{"compound": "Mg5Cd24SnSe30", "space_group": "C2", "system": "shells: Se 4p Sn 5s", "method": "PBEsol-1/2 on Se 4p and Sn 5s", "Se(4p)- and Sn(5s)-corrected PBEsol-1/2 electronic gap [eV]": 1.80}
{"compound": "cubic lanthanum yttrium oxide La₃YO₆", "space_group": "Ia3̄, No. 206", "method": "HSE06 hybrid DFT", "theoretical energy band gap [eV]": 4.55}
{"compound": "trigonal KLiCuPO₄", "space_group": "P3₂, No. 145", "method": "HSE06 hybrid DFT", "formation energy per atom [eV atom⁻¹]": -1.99}
{"compound": "hexagonal gadolinium tantalum oxide GdTa₇O₁₉", "space_group": "P6̄c2, No. 188", "method": "r2SCAN meta-GGA", "remark": "the magnetic order is undecided", "magnetization M [μ_B/atom]": 0.26}
{"compound": "orthorhombic Ba₂Sr₂La₁₂Ni₁₆Sn₂₉Sb₃", "space_group": "Cmm2, No. 35", "system": "(001) slab, slab: large", "method": "learned potential, on a structure that it relaxed and DFT didn't", "ΔE_H* (MLFF energy and relaxation, not DFT-relaxed) [eV]": -0.94, "MLIP adsorption energy of CO at the MLIP-relaxed geometry, without DFT relaxation [eV]": -2.03, "H adsorption energy minus CO adsorption energy from a machine-learned potential (geometry optimised with that potential, not DFT) [eV]": 1.09}
{"compound": "alpha-GeSe", "space_group": "Pnma", "system": "start: r²SCAN", "lab value": "smallest direct gap = 1.15 eV (single crystal, room-temperature absorption)", "method": "G0W0@r2SCAN", "min. Eg^dir (G0W0, r2SCAN start) [eV]": 1.50, "difference between the direct and fundamental band gaps (G0W0 from r2SCAN) [eV]": 0.31}
{"compound": "cubic calcium scandium oxide CaSc₂O₄", "space_group": "Fd3̄m, No. 227", "method": "r2SCAN meta-GGA", "bulk modulus [GPa]": 145}
{"compound": "orthorhombic Hf-Cu-Au compound Hf₄CuAu₃", "space_group": "Pmm2, No. 25", "method": "r2SCAN meta-GGA", "formation energy per atom [eV atom⁻¹]": -0.36}
{"compound": "orthorhombic LiBeB₅As", "space_group": "Cmce, No. 64", "system": "Ge_{As}", "method": "the study of a defect (r2SCAN+rVV10, against HSE06's band edges)", "ΔHf of the defect at EF = E_VBM + Eg/2 in its most favorable growth limit [eV]": 0.66}
{"compound": "tetragonal Ge₇Se₁₂F₄", "space_group": "P4̄, No. 81", "method": "r2SCAN+rVV10", "modulus of rigidity (G) [GPa]": 11, "Young's modulus E [GPa]": 27}
{"compound": "CrB-type ZrCu", "system": "(010) slab", "method": "r2SCAN meta-GGA", "surface energy per unit area [J m⁻²]": 1.64}
{"compound": "kesterite Cu₂BeSnS₄", "system": "(112) slab", "method": "r2SCAN meta-GGA", "remark": "may be polar", "surface energy per unit area [J m⁻²]": 0.54}
{"compound": "MgSe", "space_group": "P63/mmc", "method": "rev-vdW-DF2", "volume [Å3/atom]": 24.8}
{"compound": "cubic Hf-Ga compound Hf₄Ga₃", "space_group": "I4̄3d, No. 220", "method": "r2SCAN meta-GGA", "bulk modulus [GPa]": 120}
{"compound": "NbS2Cl2", "space_group": "C2/m", "system": "(001) surface", "method": "r2SCAN+rVV10", "electron affinity Eea calculated with a semilocal XC functional [eV]": 4.13, "IE (semilocal DFT) [eV]": 5.69}
{"compound": "Cu2CdAl3PS5", "space_group": "P-4", "method": "r2SCAN meta-GGA", "mass density [g/cm^3]": 3.59, "ΔE vs. competing phases [meV atom⁻¹]": 22, "cohesive energy (E_coh) [eV atom⁻¹]": 4.04}
{"compound": "hexagonal Ta₄CN₃", "space_group": "P6₃/mmc, No. 194", "method": "r2SCAN meta-GGA", "modulus of rigidity (G) [GPa]": 235, "Young's modulus E [GPa]": 574}
{"compound": "orthorhombic strontium tin oxide Sr₂SnO", "space_group": "Cmcm, No. 63", "method": "HSEsol", "mass density [g/cm^3]": 5.04, "ΔE vs. competing phases [meV atom⁻¹]": 50}
{"compound": "monoclinic TiSi₂O₆", "space_group": "C2, No. 5", "system": "Heᵢ", "method": "r2SCAN meta-GGA", "binding energy for single-He insertion [eV]": -0.33, "V(host + one He atom) − V(host) [Å³]": 9.1, "change in total cell magnetisation on addition of one helium atom [μ_B]": 0.00}
{"compound": "O3-type NaCrO₂", "method": "HSE06 hybrid DFT", "theoretical energy band gap [eV]": 4.87}
{"compound": "orthorhombic silver magnesium aluminum telluride AgMgAlTe₃", "space_group": "C222₁, No. 20", "method": "HSE06 hybrid DFT", "theoretical energy band gap [eV]": 2.42}
{"compound": "TiNbN2", "space_group": "P4/mmm", "system": "(110) surface", "method": "r2SCAN meta-GGA", "ΔE_F* (r2SCAN) [eV]": -1.99}
{"compound": "double perovskite Sr₂AlTaO₆", "space_group": "Fm3̄m, No. 225", "method": "r2SCAN meta-GGA", "remark": "with most of the surface rearranged", "average surface energy γ_avg of the Wulff particle [J m⁻²]": 1.47, "flatness of the Wulff polyhedron": 1, "elongation of the equilibrium crystal shape": 1, "sphericity of the equilibrium crystal shape": 0.96, "energy of formation for a particle 5 nanometres in size [eV atom⁻¹]": -3.237}
{"compound": "Na6CrO4(O2)2", "space_group": "P21/c", "method": "r2SCAN meta-GGA", "remark": "with most of the surface rearranged", "elongation of the equilibrium crystal shape": 1.23, "flatness of the Wulff polyhedron": 1.14, "average surface energy γ_avg of the Wulff particle [J m⁻²]": 0.35, "energy of formation for a particle 5 nanometres in size [eV atom⁻¹]": -1.506}
{"compound": "Ni6PtSi", "space_group": "Fm-3m", "method": "r2SCAN meta-GGA", "formation energy per atom [eV atom⁻¹]": -0.21}
{"compound": "hexagonal barium beryllium oxide BaBe₃O₄", "space_group": "P6̄2c, No. 190", "method": "r2SCAN meta-GGA", "modulus of rigidity (G) [GPa]": 82, "Young's modulus E [GPa]": 207}
{"compound": "orthorhombic Co-Ga-Al compound CoGaAl", "space_group": "Pnma, No. 62", "system": "(111) slab, treated as non-magnetic", "method": "r2SCAN meta-GGA", "E_vac − EF [eV]": 4.38}
{"compound": "Sr2CrRuO8", "space_group": "I-4m2", "method": "r2SCAN meta-GGA", "average surface energy γ_avg of the Wulff particle [J m⁻²]": 0.40, "relative area of the most exposed facet family in the Wulff construction [%]": 69, "flatness of the Wulff polyhedron": 1, "elongation of the equilibrium crystal shape": 1.85, "sphericity of the equilibrium crystal shape": 0.83, "energy of formation for a particle 5 nanometres in size [eV atom⁻¹]": -2.103}
{"compound": "monoclinic nickel phosphide NiP₂", "space_group": "C2/c, No. 15", "method": "r2SCAN meta-GGA", "bulk modulus [GPa]": 134}
{"compound": "hexagonal Cs₃K₃Ge₄O", "space_group": "P6₃mc, No. 186", "system": "(112̄0) slab", "method": "r2SCAN meta-GGA", "IP [eV]": 2.30}
{"compound": "Na8Au2Te5Cl30", "space_group": "P-1", "method": "r2SCAN+rVV10", "mass density [g/cm^3]": 3.15, "cohesive energy (E_coh) [eV atom⁻¹]": 2.72}
{"compound": "triclinic lithium thallium protactinium fluoride LiTl₁₁Pa₄F₃₂", "space_group": "P1, No. 1", "method": "PBE0", "theoretical minimum direct energy gap [eV]": 5.73, "mass density [g/cm^3]": 6.74, "ΔE vs. competing phases [meV atom⁻¹]": 4}